Relaxed structures from a DFT study of Be on Sc's site in Sc2O3 (Ia-3)

They can include metastable forms and reference structures, such as a clean host or a free molecule. Learned potentials proposed many of the starting structures, and made any amorphous part.

A periodic cell (BeO96Sc63, charge -1), relaxed in r2SCAN:
160
Lattice="-9.8336 -9.8336 0 -9.8336 0 -9.8336 0 -9.8336 -9.8336" pbc="T T T"
Sc -19.608 -19.647 -19.618
O -11.184 -11.118 -18.719
O -13.804 -13.336 -18.378
O -16.041 -15.641 -18.276
Sc -12.652 -14.754 -17.211
Sc -11.924 -9.841 -17.195
Sc -9.789 -7.403 -16.852
Sc -14.749 -12.289 -16.847
Be -7.634 -10.186 -16.827
O -16.043 -13.804 -16.132
O -13.458 -10.763 -16.139
O -8.479 -9.019 -16.141
O -13.788 -16.109 -16.049
O -10.774 -11.238 -16.022
O -15.6 -18.117 -15.941
O -18.269 -16.065 -15.688
O -13.361 -13.45 -15.684
O -11.196 -8.547 -15.679
Sc -14.821 -19.618 -14.84
Sc -12.312 -16.857 -14.763
Sc -14.751 -14.761 -14.753
Sc -7.338 -7.745 -14.777
Sc -9.84 -14.764 -14.739
Sc -17.206 -12.643 -14.734
Sc -12.299 -11.943 -14.738
Sc -14.749 -9.827 -14.74
Sc -9.84 -9.84 -14.714
Sc -9.831 -4.917 -14.746
O -13.376 -18.385 -13.829
O -16.15 -16.037 -13.796
O -11.235 -13.471 -13.804
O -8.444 -11.128 -13.787
O -13.352 -8.536 -13.829
O -10.784 -16.156 -13.458
O -15.685 -13.355 -13.455
O -13.818 -11.22 -13.464
O -8.906 -8.445 -13.459
O -10.767 -6.305 -13.458
O -13.466 -15.696 -13.351
O -8.551 -13.806 -13.367
O -18.381 -13.81 -13.345
O -11.125 -10.784 -13.34
O -6.221 -8.915 -13.35
Sc -14.76 -17.219 -12.652
Sc -9.839 -12.303 -12.63
Sc -11.943 -14.761 -12.283
Sc -16.852 -14.749 -12.283
Sc -12.645 -9.826 -12.279
Sc -7.734 -9.831 -12.28
Sc -2.82 -9.827 -12.306
Sc -11.938 -4.907 -12.292
Sc -4.918 -12.273 -11.951
Sc -9.832 -17.212 -11.932
Sc -14.75 -12.277 -11.928
Sc -9.828 -7.374 -11.935
O -16.041 -10.768 -11.259
O -11.109 -18.75 -11.198
O -8.545 -15.678 -11.242
O -13.461 -13.819 -11.223
O -6.206 -10.761 -11.213
O -11.109 -8.893 -11.223
O -8.54 -5.855 -11.218
O -10.773 -13.367 -11.114
O -18.729 -11.213 -11.07
O -8.897 -11.232 -11.108
O -13.784 -8.425 -11.138
O -3.972 -8.437 -11.122
O -5.851 -6.32 -11.114
O -10.766 -3.518 -11.117
O -11.224 -16.049 -10.762
O -16.143 -13.469 -10.77
O -6.309 -13.445 -10.782
O -13.325 -11.127 -10.798
O -3.518 -11.115 -10.772
O -8.436 -8.544 -10.76
O -11.222 -6.199 -10.773
Sc -7.334 -16.851 -9.832
Sc -14.743 -14.75 -9.83
Sc -9.826 -14.757 -9.83
Sc -4.91 -14.741 -9.831
Sc -12.298 -12.641 -9.831
Sc -17.155 -11.924 -9.784
Sc -7.373 -11.941 -9.825
Sc -14.78 -9.822 -9.794
Sc -9.839 -9.833 -9.825
Sc -4.911 -9.832 -9.829
Sc -12.298 -7.724 -9.828
Sc -2.446 -7.742 -9.826
Sc -7.37 -7.022 -9.828
Sc -9.829 -4.913 -9.828
Sc -12.28 -2.797 -9.831
O -16.027 -8.438 -9.046
O -8.439 -13.461 -8.889
O -11.227 -11.124 -8.885
O -6.305 -8.546 -8.89
O -13.358 -6.197 -8.906
O -3.519 -6.221 -8.892
O -8.435 -3.626 -8.886
O -15.553 -11.362 -8.703
O -8.891 -16.147 -8.541
O -13.784 -13.391 -8.533
O -5.853 -11.223 -8.537
O -10.763 -8.443 -8.536
O -0.924 -8.443 -8.523
O -8.893 -6.311 -8.539
O -11.111 -13.813 -8.434
O -8.544 -10.772 -8.43
O -13.437 -8.896 -8.434
O -3.616 -8.907 -8.433
O -6.2 -5.856 -8.429
O -11.12 -3.976 -8.442
O -8.442 -0.939 -8.264
Sc -9.837 -12.294 -7.717
Sc -14.794 -7.414 -7.74
Sc -4.908 -7.378 -7.724
Sc -9.823 -2.47 -7.71
Sc -7.726 -14.754 -7.374
Sc -11.948 -9.832 -7.372
Sc -7.022 -9.833 -7.367
Sc -7.727 -4.919 -7.371
Sc -2.803 -4.915 -7.369
Sc -4.975 -2.409 -7.091
Sc -9.835 -7.378 -7.016
O -13.51 -10.772 -6.321
O -8.544 -8.899 -6.302
O -11.115 -5.854 -6.313
O -1.268 -5.872 -6.314
O -6.216 -3.946 -6.319
O -8.894 -13.359 -6.196
O -10.788 -11.231 -6.196
O -5.855 -8.437 -6.202
O -3.975 -6.308 -6.205
O -8.91 -3.54 -6.197
O -6.556 -1.187 -6.062
O -11.229 -8.549 -5.85
O -8.438 -6.209 -5.85
O -3.527 -3.621 -5.86
O -6.312 -11.118 -5.845
Sc -12.324 -11.937 -4.916
Sc -9.838 -9.835 -4.91
Sc -7.373 -7.724 -4.906
Sc -2.448 -7.017 -4.919
Sc -4.916 -4.893 -4.931
Sc -7.397 -2.786 -4.944
O -8.444 -11.121 -3.959
O -6.306 -6.19 -3.991
O -1.392 -3.619 -3.976
O -5.868 -3.488 -3.652
O -8.9 -8.438 -3.626
O -4.008 -1.375 -3.647
O -11.129 -10.768 -3.517
O -6.206 -8.881 -3.518
O -3.623 -5.841 -3.534
Sc -9.832 -12.28 -2.792
Sc -4.906 -7.364 -2.81
Sc -7.023 -4.904 -2.468
Sc -7.726 -9.83 -2.439
O -3.623 -3.959 -1.399
O -5.835 -6.27 -1.312
O -8.44 -8.531 -0.934

A periodic cell (BeO96Sc63, charge +1), relaxed in r2SCAN:
160
Lattice="-9.8336 -9.8336 0 -9.8336 0 -9.8336 0 -9.8336 -9.8336" pbc="T T T"
O -11.029 -11.13 -18.706
O -13.79 -13.346 -18.377
O -16.042 -15.647 -18.271
Sc -12.689 -14.795 -17.196
Sc -11.904 -9.836 -17.2
Sc -14.746 -12.291 -16.853
Sc -9.783 -7.408 -16.867
Be -7.071 -9.816 -16.55
O -13.443 -10.772 -16.152
O -8.48 -9.08 -16.167
O -15.807 -18.41 -16.137
O -16.043 -13.801 -16.138
O -13.848 -16.188 -16.033
O -10.777 -11.259 -16.027
O -18.269 -16.085 -15.698
O -13.362 -13.478 -15.684
O -11.18 -8.556 -15.703
Sc -12.303 -16.855 -14.752
Sc -19.659 -14.759 -14.757
Sc -14.759 -14.761 -14.758
Sc -14.735 -9.825 -14.754
Sc -7.37 -7.752 -14.757
Sc -9.834 -14.763 -14.719
Sc -17.202 -12.638 -14.744
Sc -12.301 -11.955 -14.736
Sc -9.815 -9.865 -14.74
O -13.362 -18.373 -13.813
O -16.151 -16.057 -13.821
O -11.229 -13.467 -13.799
O -8.438 -11.128 -13.781
O -13.337 -8.541 -13.83
O -10.783 -16.141 -13.457
O -15.686 -13.368 -13.459
O -13.812 -11.224 -13.468
O -8.888 -8.444 -13.478
O -10.761 -6.31 -13.465
O -13.469 -15.684 -13.352
O -18.377 -13.812 -13.35
O -11.118 -10.785 -13.353
O -6.195 -8.89 -13.368
O -8.545 -13.806 -13.346
Sc -14.749 -17.203 -12.638
Sc -9.833 -12.294 -12.621
Sc -16.853 -14.769 -12.313
Sc -11.954 -14.739 -12.281
Sc -12.622 -9.828 -12.299
Sc -7.709 -9.832 -12.283
Sc -2.826 -9.826 -12.305
Sc -11.93 -4.915 -12.293
Sc -9.812 -17.152 -11.957
Sc -14.728 -12.289 -11.956
Sc -4.906 -12.281 -11.926
Sc -9.821 -7.381 -11.947
O -11.129 -18.698 -11.246
O -8.547 -15.653 -11.238
O -13.468 -13.808 -11.207
O -16.034 -10.796 -11.238
O -6.181 -10.752 -11.216
O -11.099 -8.893 -11.227
O -8.538 -5.847 -11.219
O -10.784 -13.343 -11.107
O -18.739 -11.196 -11.053
O -8.878 -11.222 -11.108
O -13.769 -8.427 -11.149
O -3.968 -8.425 -11.115
O -5.848 -6.302 -11.114
O -10.752 -3.518 -11.11
O -11.225 -16.026 -10.769
O -16.156 -13.472 -10.782
O -6.294 -13.438 -10.763
O -13.349 -11.115 -10.788
O -8.422 -8.535 -10.775
O -11.212 -6.2 -10.77
O -3.481 -11.102 -10.739
Sc -9.9 -19.554 -9.95
Sc -17.216 -12 -9.935
Sc -14.749 -9.751 -9.88
Sc -7.348 -16.82 -9.846
Sc -9.839 -14.736 -9.821
Sc -12.297 -12.613 -9.824
Sc -7.364 -11.933 -9.82
Sc -9.817 -9.828 -9.827
Sc -4.907 -9.82 -9.815
Sc -12.276 -7.725 -9.825
Sc -2.478 -7.685 -9.825
Sc -7.365 -7.017 -9.827
Sc -14.741 -4.912 -9.828
Sc -9.828 -4.931 -9.845
Sc -4.918 -4.902 -9.821
Sc -12.274 -2.801 -9.837
O -15.966 -8.384 -9.163
O -8.444 -13.452 -8.89
O -11.212 -11.109 -8.887
O -6.296 -8.53 -8.885
O -13.368 -6.224 -8.897
O -3.523 -6.168 -8.885
O -8.485 -3.537 -8.858
O -0.924 -8.439 -8.565
O -8.903 -16.136 -8.543
O -13.873 -13.272 -8.531
O -15.862 -11.254 -8.517
O -5.841 -11.213 -8.535
O -13.44 -8.93 -8.451
O -10.755 -8.429 -8.537
O -8.884 -6.279 -8.537
O -11.14 -13.789 -8.429
O -8.533 -10.765 -8.427
O -3.601 -8.878 -8.426
O -6.202 -5.836 -8.426
O -11.145 -4.015 -8.42
O -7.362 -0.809 -8.168
Sc -14.805 -7.444 -7.769
Sc -9.826 -12.281 -7.716
Sc -4.91 -7.363 -7.712
Sc -9.933 -2.615 -7.645
Sc -7.726 -14.748 -7.379
Sc -11.929 -9.828 -7.37
Sc -7.016 -9.827 -7.365
Sc -7.717 -4.913 -7.351
Sc -2.803 -4.894 -7.358
Sc -9.831 -7.368 -7.014
Sc -4.929 -2.451 -6.94
O -13.457 -10.772 -6.298
O -8.537 -8.889 -6.3
O -11.133 -5.85 -6.302
O -1.272 -5.869 -6.331
O -6.207 -3.963 -6.282
O -8.894 -13.364 -6.195
O -10.759 -11.22 -6.188
O -5.842 -8.429 -6.2
O -3.966 -6.296 -6.199
O -8.896 -3.549 -6.173
O -8.433 -6.202 -5.851
O -6.304 -11.114 -5.845
O -11.217 -8.539 -5.843
O -3.527 -3.612 -5.839
O -6.347 -1.242 -5.815
Sc -12.274 -11.929 -4.904
Sc -14.746 -9.825 -4.93
Sc -9.822 -9.82 -4.905
Sc -7.36 -7.717 -4.914
Sc -2.437 -7.027 -4.927
Sc -4.909 -4.918 -4.898
Sc -7.376 -2.797 -4.891
O -6.3 -6.193 -3.984
O -1.377 -3.622 -3.974
O -8.43 -11.115 -3.938
O -8.879 -8.422 -3.624
O -5.842 -3.505 -3.617
O -3.972 -1.381 -3.619
O -11.114 -10.763 -3.501
O -6.189 -8.884 -3.514
O -3.608 -5.848 -3.527
Sc -9.831 -12.291 -2.804
Sc -4.899 -7.355 -2.811
Sc -7.703 -9.805 -2.456
Sc -7.009 -4.893 -2.453
O -3.6 -3.955 -1.385
O -5.831 -6.256 -1.32
O -8.455 -8.518 -0.945

A periodic cell (BeO96Sc63, charge +3), relaxed in r2SCAN with forces of up to 0.11 eV/Å left:
160
Lattice="-9.8336 -9.8336 0 -9.8336 0 -9.8336 0 -9.8336 -9.8336" pbc="T T T"
O -11.039 -11.146 -18.709
O -13.81 -13.383 -18.381
O -16.046 -15.852 -18.268
Sc -12.671 -14.792 -17.194
Sc -11.905 -9.83 -17.206
Sc -14.743 -12.294 -16.869
Sc -9.792 -7.408 -16.866
Be -6.992 -9.688 -16.377
O -16.03 -13.831 -16.17
O -13.437 -10.782 -16.17
O -8.439 -9.065 -16.162
O -15.762 -18.342 -16.041
O -13.826 -16.199 -16.027
O -10.77 -11.246 -16.03
O -18.278 -16.081 -15.7
O -13.349 -13.483 -15.693
O -11.164 -8.551 -15.707
Sc -14.744 -14.751 -14.756
Sc -17.204 -12.639 -14.77
Sc -12.287 -11.961 -14.752
Sc -12.274 -16.861 -14.733
Sc -9.82 -14.762 -14.715
Sc -9.796 -9.863 -14.746
Sc -4.895 -9.822 -14.704
Sc -7.379 -7.702 -14.698
O -13.355 -18.378 -13.804
O -16.137 -16.04 -13.815
O -11.217 -13.465 -13.799
O -8.421 -11.121 -13.775
O -13.333 -8.532 -13.844
O -10.77 -16.142 -13.453
O -15.679 -13.363 -13.487
O -13.785 -11.215 -13.491
O -8.889 -8.437 -13.47
O -10.764 -6.303 -13.469
O -13.456 -15.682 -13.357
O -18.375 -13.809 -13.366
O -11.095 -10.781 -13.37
O -8.531 -13.811 -13.332
O -6.192 -8.879 -13.333
Sc -14.734 -17.195 -12.622
Sc -9.82 -12.293 -12.62
Sc -12.572 -9.801 -12.367
Sc -16.859 -14.77 -12.331
Sc -11.946 -14.735 -12.286
Sc -7.706 -9.829 -12.262
Sc -2.829 -9.839 -12.297
Sc -11.933 -4.912 -12.303
Sc -9.828 -17.164 -11.967
Sc -14.698 -12.306 -12.018
Sc -4.911 -12.299 -11.911
Sc -9.816 -7.368 -11.947
O -11.137 -18.692 -11.263
O -15.98 -10.785 -11.261
O -8.543 -15.679 -11.216
O -13.463 -13.796 -11.217
O -6.183 -10.776 -11.211
O -11.102 -8.873 -11.232
O -13.775 -8.416 -11.153
O -8.533 -5.83 -11.224
O -10.774 -13.345 -11.106
O -18.703 -11.206 -11.063
O -8.881 -11.22 -11.102
O -3.963 -8.428 -11.11
O -5.846 -6.289 -11.114
O -10.759 -3.503 -11.122
O -11.223 -16.026 -10.774
O -16.152 -13.465 -10.82
O -13.289 -11.11 -10.84
O -8.428 -8.524 -10.765
O -11.204 -6.18 -10.764
O -6.291 -13.484 -10.745
O -3.484 -11.115 -10.736
Sc -9.95 -19.586 -9.979
Sc -17.174 -12.018 -10.02
Sc -14.568 -9.833 -9.998
Sc -7.453 -16.825 -9.878
Sc -9.819 -4.907 -9.864
Sc -14.745 -14.738 -9.827
Sc -9.856 -14.729 -9.815
Sc -12.276 -12.622 -9.825
Sc -7.363 -11.946 -9.816
Sc -9.816 -9.826 -9.827
Sc -4.91 -9.819 -9.813
Sc -12.247 -7.702 -9.827
Sc -2.482 -7.675 -9.822
Sc -7.364 -7.004 -9.824
Sc -14.744 -4.958 -9.822
Sc -12.294 -2.821 -9.844
O -8.436 -13.475 -8.885
O -11.223 -11.102 -8.888
O -16.202 -8.767 -8.92
O -6.296 -8.522 -8.889
O -13.366 -6.244 -8.869
O -3.52 -6.146 -8.889
O -8.458 -3.42 -8.826
O -8.911 -16.145 -8.554
O -13.916 -13.214 -8.554
O -15.816 -11.097 -8.585
O -0.909 -8.454 -8.579
O -5.841 -11.215 -8.54
O -13.478 -8.929 -8.477
O -10.767 -8.418 -8.537
O -8.883 -6.23 -8.541
O -11.152 -13.783 -8.435
O -8.536 -10.773 -8.43
O -3.598 -8.863 -8.425
O -6.2 -5.816 -8.43
O -11.152 -4.037 -8.438
O -16.771 -9.965 -8.333
Sc -9.821 -12.28 -7.716
Sc -14.722 -7.428 -7.658
Sc -4.913 -7.355 -7.714
Sc -9.986 -2.642 -7.625
Sc -7.717 -14.773 -7.378
Sc -11.927 -9.826 -7.366
Sc -7.018 -9.825 -7.375
Sc -2.807 -4.889 -7.354
Sc -7.705 -4.889 -7.345
Sc -9.823 -7.35 -7.023
Sc -4.912 -2.425 -6.936
O -13.466 -10.741 -6.283
O -8.537 -8.877 -6.309
O -1.276 -5.866 -6.345
O -11.123 -5.843 -6.29
O -6.201 -3.923 -6.284
O -8.885 -13.375 -6.211
O -10.762 -11.214 -6.196
O -5.839 -8.429 -6.208
O -3.969 -6.279 -6.202
O -8.898 -3.539 -6.161
O -6.298 -11.122 -5.857
O -11.213 -8.534 -5.85
O -8.418 -6.19 -5.859
O -3.534 -3.587 -5.857
O -6.39 -1.197 -5.889
Sc -9.831 -14.753 -4.931
Sc -12.269 -11.92 -4.903
Sc -9.819 -9.815 -4.917
Sc -4.897 -9.828 -4.948
Sc -7.356 -7.713 -4.93
Sc -2.435 -7.017 -4.936
Sc -4.91 -4.904 -4.903
Sc -7.38 -2.787 -4.886
O -8.425 -11.116 -3.953
O -6.295 -6.188 -3.979
O -1.381 -3.618 -3.986
O -8.87 -8.426 -3.621
O -5.848 -3.502 -3.612
O -3.978 -1.392 -3.609
O -11.111 -10.76 -3.503
O -6.182 -8.887 -3.533
O -3.614 -5.843 -3.533
Sc -9.832 -12.294 -2.822
Sc -4.907 -7.355 -2.84
Sc -7.691 -9.809 -2.492
Sc -7.004 -4.904 -2.455
O -3.615 -3.994 -1.37
O -5.869 -6.351 -1.281
O -8.447 -8.55 -0.925

A periodic cell (BeO96Sc63, atomic moments summing to 0.8 μB), relaxed in r2SCAN:
160
Lattice="-9.8336 -9.8336 0 -9.8336 0 -9.8336 0 -9.8336 -9.8336" pbc="T T T"
Sc -19.619 -19.629 -19.634
O -11.167 -11.111 -18.723
O -13.8 -13.339 -18.383
O -16.041 -15.66 -18.277
Sc -12.648 -14.751 -17.215
Sc -11.924 -9.835 -17.201
Sc -14.748 -12.29 -16.855
Sc -9.792 -7.401 -16.858
Be -7.635 -10.172 -16.842
O -8.477 -9.021 -16.156
O -13.783 -16.107 -16.053
O -16.043 -13.805 -16.141
O -13.453 -10.765 -16.148
O -10.764 -11.233 -16.033
O -15.597 -18.12 -15.945
O -18.273 -16.068 -15.697
O -13.358 -13.45 -15.688
O -11.192 -8.545 -15.685
Sc -14.794 -19.597 -14.833
Sc -12.305 -16.852 -14.769
Sc -19.662 -14.751 -14.754
Sc -14.75 -14.758 -14.762
Sc -7.336 -7.742 -14.784
Sc -17.207 -12.64 -14.748
Sc -12.292 -11.943 -14.749
Sc -9.834 -9.835 -14.724
O -13.37 -18.377 -13.832
O -16.152 -16.033 -13.801
O -11.228 -13.465 -13.81
O -8.424 -11.124 -13.806
O -13.346 -8.537 -13.828
O -10.781 -16.152 -13.462
O -15.689 -13.353 -13.462
O -13.81 -11.22 -13.469
O -8.898 -8.444 -13.469
O -10.767 -6.305 -13.468
O -13.465 -15.691 -13.357
O -18.381 -13.809 -13.354
O -8.546 -13.807 -13.372
O -6.212 -8.914 -13.359
O -11.112 -10.782 -13.348
Sc -14.757 -17.211 -12.655
Sc -9.829 -12.3 -12.635
Sc -11.944 -14.753 -12.292
Sc -16.856 -14.749 -12.297
Sc -12.63 -9.826 -12.297
Sc -7.724 -9.828 -12.287
Sc -2.819 -9.822 -12.303
Sc -11.935 -4.906 -12.295
Sc -9.83 -17.205 -11.938
Sc -14.748 -12.277 -11.944
Sc -4.914 -12.271 -11.949
Sc -9.822 -7.372 -11.949
O -11.109 -18.739 -11.201
O -8.543 -15.677 -11.238
O -13.462 -13.807 -11.223
O -16.043 -10.772 -11.235
O -6.201 -10.758 -11.216
O -11.106 -8.889 -11.23
O -8.539 -5.853 -11.223
O -10.773 -13.357 -11.119
O -18.736 -11.216 -11.087
O -8.89 -11.228 -11.118
O -13.779 -8.416 -11.146
O -3.969 -8.427 -11.124
O -5.848 -6.307 -11.118
O -10.763 -3.517 -11.124
O -11.225 -16.039 -10.77
O -16.15 -13.453 -10.771
O -6.306 -13.447 -10.781
O -13.342 -11.111 -10.796
O -3.513 -11.108 -10.772
O -8.432 -8.541 -10.77
O -11.22 -6.199 -10.781
Sc -17.233 -11.949 -9.851
Sc -14.751 -9.753 -9.858
Sc -7.343 -16.856 -9.833
Sc -9.828 -14.753 -9.832
Sc -14.755 -14.748 -9.841
Sc -12.29 -12.621 -9.846
Sc -7.369 -11.938 -9.829
Sc -9.83 -9.83 -9.833
Sc -4.91 -9.827 -9.831
Sc -12.279 -7.716 -9.828
Sc -2.449 -7.725 -9.829
Sc -7.371 -7.021 -9.834
Sc -14.742 -4.909 -9.832
Sc -9.837 -4.918 -9.834
Sc -12.277 -2.793 -9.836
O -16.039 -8.477 -9.03
O -8.444 -13.459 -8.894
O -11.222 -11.117 -8.894
O -6.301 -8.538 -8.893
O -13.353 -6.2 -8.907
O -3.519 -6.186 -8.893
O -8.445 -3.628 -8.9
O -15.546 -11.394 -8.664
O -8.895 -16.147 -8.545
O -13.842 -13.31 -8.542
O -5.849 -11.218 -8.541
O -10.761 -8.44 -8.541
O -0.921 -8.44 -8.532
O -8.89 -6.309 -8.544
O -11.135 -13.801 -8.444
O -8.541 -10.77 -8.435
O -13.438 -8.899 -8.447
O -3.614 -8.888 -8.437
O -6.201 -5.848 -8.435
O -11.118 -3.969 -8.442
O -8.386 -0.945 -8.294
Sc -9.834 -12.288 -7.723
Sc -14.787 -7.413 -7.732
Sc -4.91 -7.37 -7.724
Sc -9.824 -2.473 -7.716
Sc -7.727 -14.752 -7.38
Sc -11.944 -9.831 -7.377
Sc -7.019 -9.83 -7.372
Sc -7.726 -4.922 -7.375
Sc -2.8 -4.911 -7.367
Sc -9.832 -7.376 -7.021
Sc -4.933 -2.458 -6.981
O -13.495 -10.773 -6.308
O -8.542 -8.897 -6.305
O -11.112 -5.851 -6.319
O -1.275 -5.864 -6.328
O -6.212 -3.964 -6.296
O -8.897 -13.36 -6.203
O -10.784 -11.227 -6.201
O -5.851 -8.432 -6.205
O -3.972 -6.302 -6.206
O -8.904 -3.541 -6.206
O -6.537 -1.195 -6.129
O -11.227 -8.546 -5.855
O -8.434 -6.207 -5.855
O -3.524 -3.623 -5.853
O -6.308 -11.116 -5.85
Sc -12.307 -11.926 -4.905
Sc -9.834 -9.832 -4.917
Sc -4.909 -9.827 -4.918
Sc -7.373 -7.724 -4.914
Sc -2.446 -7.021 -4.924
Sc -9.841 -4.931 -4.911
Sc -4.917 -4.912 -4.91
Sc -7.404 -2.8 -4.939
O -8.442 -11.119 -3.962
O -6.307 -6.193 -3.985
O -1.391 -3.62 -3.984
O -8.896 -8.436 -3.629
O -5.865 -3.489 -3.649
O -4.005 -1.37 -3.646
O -11.129 -10.763 -3.52
O -6.2 -8.886 -3.52
O -3.619 -5.845 -3.531
Sc -9.84 -12.284 -2.809
Sc -4.908 -7.359 -2.82
Sc -7.722 -9.822 -2.455
Sc -7.022 -4.901 -2.461
O -3.619 -3.96 -1.4
O -5.838 -6.282 -1.309
O -8.435 -8.532 -0.943

A periodic cell (BeO96Sc63, charge +2, atomic moments summing to 0.9 μB), relaxed in r2SCAN:
160
Lattice="-9.8336 -9.8336 0 -9.8336 0 -9.8336 0 -9.8336 -9.8336" pbc="T T T"
O -11.039 -11.134 -18.701
O -13.803 -13.356 -18.376
O -16.043 -15.713 -18.267
Sc -12.689 -14.79 -17.192
Sc -11.91 -9.828 -17.197
Sc -14.747 -12.285 -16.856
Sc -9.785 -7.406 -16.867
Be -7.006 -9.755 -16.495
O -13.444 -10.769 -16.152
O -8.448 -9.085 -16.181
O -15.775 -18.377 -16.098
O -16.04 -13.807 -16.146
O -13.846 -16.189 -16.03
O -10.782 -11.25 -16.023
O -18.271 -16.083 -15.699
O -13.359 -13.475 -15.685
O -11.167 -8.552 -15.701
Sc -19.66 -14.754 -14.756
Sc -14.757 -14.751 -14.753
Sc -14.736 -19.657 -14.737
Sc -12.293 -16.852 -14.74
Sc -9.831 -14.756 -14.712
Sc -17.204 -12.631 -14.749
Sc -12.3 -11.951 -14.735
Sc -9.801 -9.864 -14.746
Sc -7.371 -7.732 -14.736
O -13.362 -18.371 -13.809
O -16.149 -16.048 -13.817
O -11.226 -13.46 -13.795
O -8.428 -11.121 -13.776
O -13.335 -8.535 -13.825
O -10.783 -16.134 -13.453
O -15.684 -13.361 -13.465
O -13.803 -11.215 -13.469
O -8.887 -8.437 -13.479
O -10.762 -6.303 -13.462
O -13.468 -15.678 -13.352
O -18.375 -13.805 -13.353
O -11.108 -10.776 -13.357
O -6.194 -8.885 -13.356
O -8.539 -13.801 -13.338
Sc -14.746 -17.196 -12.63
Sc -9.829 -12.286 -12.618
Sc -16.857 -14.766 -12.318
Sc -11.956 -14.73 -12.28
Sc -12.603 -9.815 -12.318
Sc -7.709 -9.825 -12.272
Sc -2.832 -9.827 -12.299
Sc -11.93 -4.909 -12.293
Sc -9.826 -17.148 -11.958
Sc -14.719 -12.289 -11.975
Sc -4.911 -12.283 -11.917
Sc -9.819 -7.372 -11.946
O -11.14 -18.688 -11.253
O -8.554 -15.651 -11.231
O -13.471 -13.795 -11.205
O -16.014 -10.782 -11.24
O -6.184 -10.757 -11.211
O -11.102 -8.878 -11.224
O -8.538 -5.834 -11.217
O -10.786 -13.333 -11.103
O -18.726 -11.191 -11.052
O -8.881 -11.214 -11.103
O -13.778 -8.423 -11.137
O -3.971 -8.423 -11.111
O -5.849 -6.291 -11.111
O -10.755 -3.506 -11.11
O -11.231 -16.018 -10.767
O -16.16 -13.463 -10.793
O -6.296 -13.452 -10.754
O -13.334 -11.105 -10.795
O -8.426 -8.524 -10.77
O -11.208 -6.187 -10.762
O -3.485 -11.102 -10.735
Sc -9.932 -19.562 -9.963
Sc -17.197 -11.999 -9.973
Sc -7.411 -16.8 -9.86
Sc -14.679 -9.782 -9.918
Sc -9.825 -4.914 -9.851
Sc -14.75 -14.733 -9.818
Sc -9.854 -14.721 -9.816
Sc -12.292 -12.61 -9.816
Sc -7.365 -11.932 -9.815
Sc -9.817 -9.821 -9.823
Sc -4.912 -9.814 -9.811
Sc -12.263 -7.711 -9.821
Sc -2.485 -7.676 -9.821
Sc -7.366 -7.004 -9.822
Sc -14.745 -4.923 -9.825
Sc -12.288 -2.805 -9.84
O -16.051 -8.468 -9.106
O -8.443 -13.453 -8.885
O -11.218 -11.099 -8.881
O -6.3 -8.521 -8.882
O -13.373 -6.23 -8.885
O -3.526 -6.158 -8.883
O -8.477 -3.459 -8.828
O -0.924 -8.44 -8.569
O -8.912 -16.128 -8.546
O -13.879 -13.261 -8.526
O -15.781 -11.258 -8.55
O -5.844 -11.208 -8.533
O -13.459 -8.923 -8.452
O -10.761 -8.418 -8.533
O -8.885 -6.244 -8.534
O -11.144 -13.78 -8.426
O -8.536 -10.761 -8.425
O -3.604 -8.869 -8.422
O -6.204 -5.821 -8.424
O -11.157 -4.028 -8.429
O -16.915 -10.384 -8.29
Sc -9.824 -12.274 -7.712
Sc -14.772 -7.424 -7.718
Sc -4.915 -7.355 -7.707
Sc -9.981 -2.633 -7.626
Sc -7.726 -14.748 -7.374
Sc -11.927 -9.821 -7.361
Sc -7.019 -9.82 -7.364
Sc -2.802 -4.894 -7.353
Sc -7.712 -4.895 -7.341
Sc -9.83 -7.351 -7.014
Sc -4.9 -2.456 -6.918
O -13.454 -10.761 -6.284
O -8.539 -8.876 -6.3
O -1.27 -5.868 -6.333
O -11.133 -5.839 -6.294
O -6.2 -3.949 -6.273
O -8.891 -13.363 -6.197
O -10.757 -11.21 -6.185
O -5.843 -8.424 -6.197
O -3.965 -6.29 -6.195
O -8.897 -3.537 -6.162
O -6.364 -1.223 -5.86
O -6.304 -11.111 -5.845
O -11.215 -8.529 -5.841
O -8.428 -6.19 -5.849
O -3.518 -3.607 -5.831
Sc -12.265 -11.921 -4.896
Sc -9.82 -9.811 -4.905
Sc -4.903 -9.821 -4.925
Sc -7.361 -7.709 -4.915
Sc -2.434 -7.023 -4.925
Sc -4.906 -4.916 -4.891
Sc -7.376 -2.788 -4.886
O -6.297 -6.188 -3.974
O -1.374 -3.616 -3.973
O -8.428 -11.108 -3.937
O -8.878 -8.416 -3.617
O -5.844 -3.5 -3.612
O -3.975 -1.384 -3.613
O -11.113 -10.757 -3.497
O -6.188 -8.88 -3.514
O -3.609 -5.847 -3.52
Sc -9.829 -12.286 -2.807
Sc -4.903 -7.353 -2.814
Sc -7.702 -9.796 -2.463
Sc -7.01 -4.891 -2.453
O -3.608 -3.966 -1.377
O -5.854 -6.292 -1.296
O -8.466 -8.518 -0.93
